Computed values

When MgScS2I in I-4m2 (-0.75% biaxial strain in the (001) plane) is calculated with PBEsol, the volume per atom is 26.0 Å3/atom.
We ran mBJ on tetragonal Ga3Al2As3Sb2 in I-4m2 (+1.5% [110] uniaxial strain, lateral dimensions fixed) and found that its calculated E_g is 0.88 eV.
We ran LDA on monoclinic Mo3Mn3IrPt in Pm and found that its calculated E_g is 0.00 eV.
We ran GW (G0W0 from PBE) on monoclinic YScSi2O7 in C2 ([010], [100] shear strain component = +1.8%) and found that its calculated direct band gap is 7.617 eV.
When trigonal SrMg2Bi2 in P-3m1 is calculated with PBEsol, the calculated direct band gap is 0.512 eV.
We ran PBE+D3(BJ) on Sb2SeTe2 in R3m (+0.8% biaxial strain in the (0001) plane) and found that its strain energy per atom is 0.864 meV per atom and its half-trace of the in-plane stress tensor (compression negative) is 0.586 GPa.
We ran PBE on Ni2TiO4 in Fd-3m and found that its hole effective mass (harmonic mean over directions) is 1.751 m_e and its maximum spin magnetic moment on a single atom is 1.517 μ_B.
When trigonal BiAsPI in P3m1 (under 1 GPa pressure) is calculated with PBE+D3, the density of electronic states g(E) within roughly 0.4 eV on either side of the Fermi level is 0.383 states/eV per atom.
When tetragonal WSO6 in P4/mmm is calculated with PBE, the volume per atom is 12.4 Å3/atom.
We ran r2SCAN on tetragonal SrPbTi2O6 in P4/mmm ((001) plane strained biaxially by -0.75%) and found that its strain energy per atom is 1.693 meV per atom and its half-trace of the in-plane stress tensor (compression negative) is -2.873 GPa.
When a two-dimensional structure of TeO2 is calculated with HSE06@PBE, the calculated E_g is 3.70 eV.
We ran PBE on Ba2ZrTiO6 in P4/mmm (-2.4% biaxial strain in the (001) plane) and found that its conduction-band effective mass is 0.55 m_e.
We ran MACE-MPA-0 (machine-learned potential) on monoclinic Ga2NbSbO8 in Cm and found that its formation energy is -2.04 eV/atom.
We ran LDA on tetragonal NaCuS in P4/nmm and found that its hole effective mass (harmonic mean over directions) is 0.308 m_e.
We ran LAK on a sheet of AsI3 and found that its IP is 6.42 eV.
We ran LDA on orthorhombic FeNi3 in Pmmm and found that its density of electronic states g(E) within roughly 0.2 eV on either side of the Fermi level is 1.063 states/eV per atom, its average Fermi velocity is 2.648 10⁵ m/s, its near-E_F spin polarization is -61.10 % and its maximum spin magnetic moment on a single atom is 2.523 μ_B. As measured, FeNi3 (Pm-3m) has an ordered moment of 2.97 μB (for Fe, neutron diffraction).